Simulation summary

Au3Cu2 in P-3m1, +1.2% uniaxial strain along [11-20]
functional: DFT-r2SCAN
avg. transverse strain ε$_T$: -0.622 %

intermetallic FeIr$_6$Cu in P4/mmm, #123, ε_[110] = -3.6%, uniaxial
functional: DFT-PBEsol
cell volume per atom: 13.3 Å^3/atom

C6H10Br2HgN2S4 in P-1, at 1.5 GPa
functional: HSE06+D3
length of lattice vector a: 7.368 Å
unit cell dimension b: 8.741 Å
c-axis length: 10.66 Å
density ρ: 3.070 g/cm^3
⟨d$_{NN}$⟩: 1.344 Å
minimum first-shell distance around H: 1.022 Å
measured: C6H10Br2HgN2S4 (P-1): a = 7.623, b = 8.951, c = 10.914 Å (293 K, X-ray diffraction, on the paper's own axes)

intermetallic Sc$_8$Ru$_6$CoRh in Cmmm, #65, ε_[010] = +4.5%, uniaxial
functional: WC
density of states N(E) averaged over approximately E$_F$ ± 0.4 eV: 0.859 states/eV per atom

titanium tantalum chromium nitride (TiTa$_2$CrN$_4$) in R3m, #160
functional: DFT-r2SCAN
density of states N(E) averaged over approximately E$_F$ ± 0.2 eV: 0.393 states/eV per atom
electron spin polarization in an energy window around E$_F$: -2.31 %
largest single-site spin moment (m$_{max}$): 2.465 Bohr magnetons

intermetallic PdNiAu$_6$ in I4/mmm, #139, under biaxial strain of +2% in the (001) plane, other dimensions fixed
functional: EAM (force field)
strain energy per atom: 13.23 meV/atom
average in-plane stress (tensile positive): 6.277 GPa

Rb3BiAs6Se12 in P-3
functional: r2SCANh
theoretical minimum direct band gap: 2.476 eV

intermetallic TaCu in Cmcm, #63
functional: MACE-MPA-0 (machine-learned potential)
remark: doubtful: it relaxed to a cell whose proportions differ from the given one's by over 8%
compression modulus: 153 GPa

LiS in I4/mmm
functional: DFT-r2SCAN
cell volume per atom: 20.6 Å^3/atom

C$_{24}$H$_{15}$BiF$_6$O$_8$S$_8$ in P$\bar{1}$, #2
functional: rVV10
compression modulus: 25 GPa

ZrSn in Cmcm
functional: DFT-r2SCAN
density of states N(E) averaged over approximately E$_F$ ± 0.2 eV: 0.463 states/eV per atom
mean Fermi velocity ⟨v$_F$⟩: 3.722 10⁵ m/s

Hf5Bi4 in I4/m
functional: DFT-r2SCAN
formation energy: -0.21 eV atom⁻¹

intermetallic Co$_5$Al$_6$ in Immm, #71
functional: HSEsol
density of states N(E) averaged over approximately E$_F$ ± 0.4 eV: 0.249 states/eV per atom

Pb2MgSn2Te5 in R-3m
functional: mBEEF
remark: doubtful: it includes the strain energy of another functional's geometry
formation energy: -0.42 eV atom⁻¹

Mg$_4$La$_4$Zn$_3$CdIn$_4$ in P$\bar{4}$3m, #215
functional: DFT-HSE06
compression modulus: 49 GPa

W3MoSi2 in Fmm2, +1% uniaxial strain along [100]
functional: DFT-PBEsol
cell volume per atom: 14.4 Å^3/atom

strontium nickel phosphide (Sr$_4$Ni$_3$P) in Pmm2, #25
functional: DFT-PBEsol
remark: without LO-TO splitting
top zone-centre optical mode: 359 1/cm

iron(IV) fluoride in I$\bar{4}$2m, #121
functional: PBEsol+DMFT
long-time d-shell moment in the paramagnet (maximum over sites): 3.834 Bohr magnetons
largest instantaneous d-shell moment m$_{inst}$: 3.933 Bohr magnetons

Bi$_2$S$_2$Te in Immm, #71
functional: DFT-HSE06
theoretical minimum direct band gap: 1.405 eV

intermetallic AlTa$_2$W$_8$ in C2/m, #12
functional: DFT-PBEsol
density of states N(E) averaged over approximately E$_F$ ± 0.4 eV: 0.596 states/eV per atom
isotropic shear modulus μ (Hill approximation): 111.5 GPa
Young's modulus (Voigt–Reuss–Hill average): 294.5 GPa
ν$_{VRH}$: 0.320
polycrystalline longitudinal sound velocity: 4.888 km s⁻¹
speed of sound (shear waves, polycrystal): 2.515 km s⁻¹

calcium lanthanum bismuth oxide (Ca$_2$LaBiO$_6$) in R$\bar{3}$, #148
functional: DFT-PBEsol
isotropic shear modulus μ (Hill approximation): 55.71 GPa
Young's modulus (Voigt–Reuss–Hill average): 143.3 GPa
single-crystal elastic constant C11: 209.4 GPa
single-crystal elastic constant C12: 95.04 GPa
single-crystal elastic constant C13: 66.22 GPa

Cd$_4$GeSiO$_8$ in P2/m, #10, +2.4% (010) biaxial strain
functional: DFT-HSE06
remark: doubtful: two programs disagree under PBEsol
harmonic average of the effective mass of holes over crystal directions: 1.585 mₑ

CaGeF$_6$ in P$\bar{3}$1c, #163
functional: DFT-PBEsol
theoretical E$_g$: 6.17 eV

barium ruthenium iron oxide (Ba$_2$RuFeO$_6$) in Fm$\bar{3}$m, #225, ε_[111] = -1.5%, uniaxial
functional: DFT-r2SCAN
total magnetic moment per atom: 0.80 Bohr magnetons per atom

intermetallic U$_2$Zr in P6/mmm, #191
functional: PET-MAD-S 1.6 (machine-learned potential)
cell volume per atom: 20.8 Å^3/atom

Ag2ZnSiO4 in C2/m
functional: RPA@r2SCAN
formation energy: -1.53 eV atom⁻¹

barium zinc sulfide (Ba$_3$ZnS$_4$) in R$\bar{3}$c, #167
functional: DFT-r2SCAN
harmonic average of the effective mass of holes over crystal directions: 0.696 mₑ

lanthanum copper oxide (LaCu$_3$O$_4$) in Pm$\bar{3}$n, #223, at a pressure of 8 GPa
functional: DFT-HSE06
density of states N(E) averaged over approximately E$_F$ ± 0.4 eV: 0.297 states/eV per atom

LuSiO in R$\bar{3}$m, #166
functional: r2SCAN-L
harmonic average of the effective mass of holes over crystal directions: 0.608 mₑ

intermetallic Np$_2$Rh$_2$Sn in P4/mbm, #127
functional: DFT-PBEsol
cell volume per atom: 19.8 Å^3/atom

intermetallic MgTiFe$_4$ in F$\bar{4}$3m, #216, uniaxial ε_[111] = +1%, ε$_⊥$ = 0
functional: DFT-PBEsol
remark: doubtful
total magnetic moment per atom: 0.90 Bohr magnetons per atom

nickel zinc antimonide (Ni$_9$ZnSb$_2$) in P4/mmm, #123
functional: r2SCAN+rVV10
total magnetic moment per atom: 0.08 Bohr magnetons per atom